{"formula": "monoclinic hafnium(IV) oxide", "case": "+1.12% shear strain between [001] and [010]", "experiment": "unstrained HfO2 (monoclinic, P21/c): smallest direct gap 5.61 eV (powder, 300 K, diffuse reflectance)", "xc": "HSE", "calculated direct gap E_g,dir [eV]": 5.701}
{"formula": "PdSn2", "sg": "Fm-3m", "case": "+1.5% uniaxial strain along [001]", "xc": "PET-OMAD-S (machine-learned potential)", "remark": "without LO-TO splitting", "ω_max(Γ) [cm⁻¹]": 137}